Computed values

Compound  Symmetry  System  Theory  Remark  Result  experiment
O4ReY  Cmcm  -  r2SCAN meta-GGA  the magnetic order is undecided  max. atomic moment 0.26 μ_B; saturation magnetization 0.00 T; magnitude of the spin polarisation of the Fermi-level density of states 0.00 %; energy change from FM to the most stable non-FM ordering -1 meV per magnetic atom  -
TiNi2Cu  Pmmn  -  r2SCAN meta-GGA  -  net magnetization 0.0 μB/atom  -
CHf3Sn  Cmcm  -  DFT (PBEsol)  -  volume per atom 18 Å³/atom  -
SnS2 (tin(IV) sulfide)  R-3m  -  r2SCAN meta-GGA  -  ε_elec from r2SCAN 6.69  SnS2 (P-3m1): electronic permittivity = 7.6 (in the basal plane)
ZnIn2SnP4  I-4  temperature: 600, bands: hse06, carriers: electrons, doping: 19  AMSET without the carriers' screening of phonons (r²SCAN's bands fitted to HSE06's, with spin-orbit coupling)  -  AMSET thermopower at n = 10¹⁹ cm⁻³ and T = 600 K -153 uV/K; AMSET power factor at 600 K and optimal electron doping 13.8 μW/(cm K²); AMSET power factor at 600 K and optimal electron doping along the most favourable axis 15.5 μW/(cm K²); ratio of the maximum n-type power factor along the best axis to the worst-axis power factor at the same carrier concentration (AMSET, 600 K) 1.4; maximum n-type thermoelectric figure of merit at 600 K for an assumed κ_L 0.45  -
ullmannite-type PdSSb  -  -  r²SCAN, intrinsic part, bands filled at 300 K  -  collinear spin Hall conductivity from r2SCAN with spins parallel to the spin current 40 ħ/e S/cm; σ_SH (r2SCAN) 33 ħ/e S/cm  -
PrGeO  R-3m  (0001) surface  r2SCAN meta-GGA  4f levels left out  valence band maximum below the vacuum level 2.9 eV  -
GdScO3  Pnma  temperature: 300, grain: 20  DFT (PBEsol)  -  4ph share of the total scattering rate of heat-carrying phonons in a PBEsol phonon BTE calculation at 300 K 18.8 %; phonon mean free path at 50% cumulative lattice thermal conductivity at 300 K (BTE, PBEsol) 40.7 nm  -